Calculated properties

BaZn2O3 (Immm) | SevenNet-l3i5 (machine-learned potential) (remark: without LO-TO splitting) | highest optical phonon frequency at Γ 487 cm^-1
Cr$_6$C$_5$ (C2/m, No. 12) | SevenNet-l3i5 (machine-learned potential) | average volume per atom 9.3 A^3/atom
bcc Sn (Im-3m) | PBEsol | average volume per atom 26.1 A^3/atom [experiment: Sn (I41/amd): volume = 27.06 Å³/atom (298 K, diffraction)]
Rb$_2$SrSn$_2$S$_4$ (C2/m, No. 12), (001) plane strained biaxially by +2% | HSE06 | theoretical E$_g$ 1.39 eV
Pb$_3$Mg$_2$Se$_5$ (R$\bar{3}$m, No. 166) | PBEsol | average volume per atom 25.1 A^3/atom
Ta4P5 (I4/m) | PBEsol | density of states N(E) averaged over approximately E$_F$ ± 0.2 eV 0.472 states/eV per atom
WIr$_3$ (Pm$\bar{3}$m, No. 221) | rev-vdW-DF2 | density of states N(E) averaged over approximately E$_F$ ± 0.2 eV 0.725 states/eV per atom | average v$_F$ 4.523 10⁵ m/s
C$_{18}$H$_{16}$S$_2$ (P2$_1$/c, No. 14), at 3 GPa | r2SCAN+D3(BJ) | average volume per atom 8.4 A^3/atom [experiment: C18H16S2 (P21/c) at ambient pressure: volume = 10.58 Å³/atom (300 K, diffraction)]